Simulation summary

We ran HSE06 on AsGa3PSb (P3m1, trigonal) (remark: doubtful) and found that its calculated band gap is 0.3 eV.
We ran HSE06 on ordered Hf0.5Zr0.5TaGe (I4mm, tetragonal) (uniaxial strain ε = +0.5% along [110]) and found that its density of states within about 0.2 eV of the Fermi level is 0.331 states/eV per atom, its energy relative to the unstrained cell is 0.471 meV/atom and its uniaxial stress, positive in tension is 1.646 GPa.
When Be2HgSSe2 (Cmc21) is calculated with HSE06, the volume is 19 Å³ per atom.
When β-O5V2 (biaxially strained by -1.2% in the (001) plane) is calculated with rVV10 (remark: without LO-TO splitting), the top optical phonon is 1048 cm⁻¹. Measurements on unstrained O5V2 (P21/m) find a highest zone-centre phonon of 1017 cm⁻¹ (powder, Raman spectroscopy).